DFT results

[HSE06] trigonal Cl6 Fe1 K1 Lu1 [P312, trigonal]: largest spin moment on one atom = 3.664 μB
[PBEsol+U] trigonal Hf1 Mn2 O9 Sr3 [P-3m1, trigonal]: largest spin moment on one atom = 2.906 μB
[PBEsol+SOC] orthorhombic Cr1 O4 P1 [Cmcm, orthorhombic], under 15 GPa: largest spin moment on one atom = 2.778 μB, largest orbital moment on one atom, in size = 0.036 μB; vs expt.: Cr1 O4 P1 (Cmcm): ordered moment 2.55 μB (for Cr, give or take 0.1, at 5 K, by neutron diffraction, on a powder)
[mBEEF] trigonal Cl6 Ga1 In1 Mn1 [P312, trigonal], magnetic ordering: ferromagnetic: largest spin moment on one atom = 4.559 μB
[HSE06] tetragonal Cl1 Ho1 O4 Sb2 [P4/mmm, tetragonal]: largest spin moment on one atom = 3.956 μB
[optPBE-vdW] FeGe2F6 [P-1]: largest spin moment on one atom = 3.648 μB
[HSE03] CrMn2I6 [C2/m]: largest spin moment on one atom = 4.540 μB
[HSE06] monoclinic Ca3 O6 Ru1 [C2/m, monoclinic], using the Ba3RuO6 cell parameters: largest spin moment on one atom = 1.632 μB
[PBEsol+D3] tetragonal O [P42/mnm, tetragonal], under 4.5 GPa: largest spin moment on one atom = 0.623 μB
[HSE06] orthorhombic Cu1 O4 Sn1 Zn2 [Pmm2, orthorhombic]: largest spin moment on one atom = 0.756 μB
[SOGGA11] orthorhombic Au1 Cs1 Mn1 Te2 [Cmme, orthorhombic], UUD spin structure: largest spin moment on one atom = 4.164 μB, energy relative to the parallel start = -162.3 meV per Mn atom
[HSEsol] rhombohedral Cr2 Hf1 N5 Ti2 [R3m, rhombohedral], R3m configuration, 30% heteroatomic pairs (remark: not the ground state): largest spin moment on one atom = 2.494 μB
[OFR2] Rb2NiF5 [P4/mmm], spins ferromagnetic: largest spin moment on one atom = 0.861 μB
[HSE06] orthorhombic Co1 La1 O3 [Imma, orthorhombic], under 3 GPa: largest spin moment on one atom = 0.023 μB
[PBEsol+U] orthorhombic F5 Ga1 Ni1 [Immm, orthorhombic]: largest spin moment on one atom = 1.819 μB
[PBEsol+SOC] cubic Cu3 Nb1 [Pm-3m, cubic] (remark: doubtful): largest spin moment on one atom = 0.441 μB